Simulation summary

compound	space group	method	result	measured
CsFeS2 (cesium iron sulfide)	Immm	DFT-PBE	enthalpy of formation -0.90 eV per atom	-
LiNi2FeO4	I4/mmm	r2SCAN+U	enthalpy of formation -1.58 eV per atom	-
monoclinic lead selenate	-	hybrid DFT (HSE06)	calculated lowest direct bandgap 5.20 eV; calculated Eg^SOC 4.83 eV; density 6.28 g/cm^3; formation energy with respect to competing phases -96 meV/atom	band gap 4.3 eV (powder, diffuse reflectance), density 6.37 g/cm³ (293 K)
MgTiN2 (magnesium titanium nitride)	R-3m	r2SCAN+rVV10	density 4.28 g/cm^3; formation energy with respect to competing phases -126 meV/atom; cohesive energy of the solid 5.71 eV per atom	-
vacancy-ordered double perovskite rubidium hexabromotellurate	-	hybrid DFT (HSE06)	calculated energy band gap 2.42 eV	optical gap 2.0 eV (300 K, diffuse reflectance)
Ca2BiVO6 (calcium bismuth vanadium oxide)	Cmc21	DFT (r2SCAN)	shear modulus of elasticity 32 GPa; tensile modulus 82 GPa	-
Fe3ZnB2 (iron zinc boride)	C2/m	DFT (r2SCAN)	density 7.31 g/cm^3; formation energy with respect to competing phases 42 meV/atom; cohesive energy of the solid 4.81 eV per atom; DOS(EF) 0.42 per eV per atom	-
Rb2CuMnCl6	R-3m	r2SCAN+U+rVV10	calculated energy band gap 0.00 eV	-
Hf4O5S3	R3	DFT (r2SCAN)	magnetization M 0.00 μB/atom	-
Na2CuP (sodium copper phosphide)	P63/mmc	r2SCAN+rVV10	enthalpy of formation -0.33 eV per atom	-
intermetallic Y2Pd2Pb	P4/mbm	DFT (r2SCAN)	volume per atom 22.4 A^3/atom	volume 21.95 Å³/atom (diffraction)
Ba2FeO3 (barium iron oxide)	P1	r2SCAN+U	largest atomic magnetic moment 3.68 Bohr magnetons; net magnetization 0.21 T; magnetic energy difference ΔE = E_other − EFM (lowest-energy other order) -22 meV per magnetic atom	-
Ag2PdCl6 (silver palladium chloride)	R-3	r2SCAN+rVV10	magnetization M 0.00 μB/atom	-
WB6 (tungsten boride)	P63/mmc	DFT-PBE	volume per atom 7.8 A^3/atom	-
ZnAl4TcS8 (zinc aluminum technetium sulfide)	R-3m	r2SCAN+rVV10	enthalpy of formation -1.08 eV per atom	-
intermetallic TaNiPt	P3112	DFT (r2SCAN)	density 16.60 g/cm^3; formation energy with respect to competing phases 45 meV/atom; cohesive energy of the solid 6.64 eV per atom; DOS(EF) 0.50 per eV per atom	-
KNaSeF6	P21/m	DFT (r2SCAN)	magnetization M 0.00 μB/atom	-
Lu4Cu3ZnO12 (lutetium copper zinc oxide)	Pm	DFT (r2SCAN)	density 8.18 g/cm^3; formation energy with respect to competing phases 89 meV/atom; cohesive energy of the solid 5.50 eV per atom; DOS(EF) 0.08 per eV per atom	-
AgAu2SI	P21	hybrid DFT (HSE06)	calculated energy band gap 1.91 eV	-
intermetallic Pr2CdZn2	Immm	DFT-PBE	volume per atom 25.1 A^3/atom	-
intermetallic LaIr5	P6/mmm	DFT (r2SCAN)	shear modulus of elasticity 86 GPa; tensile modulus 230 GPa	-
LiLuO2 (lithium lutetium oxide)	P3m1	r2SCANh	calculated lowest direct bandgap 5.66 eV; density 7.17 g/cm^3	-
intermetallic CuAl	R3	DFT (r2SCAN)	density 5.64 g/cm^3; cohesive energy of the solid 3.92 eV per atom; DOS(EF) 0.16 per eV per atom	CuAl (η, C2/m): density 5.31 g/cm³
Bi2HgTe4 (bismuth mercury telluride)	P3m1	r2SCAN+rVV10	magnetization M 0.00 μB/atom	-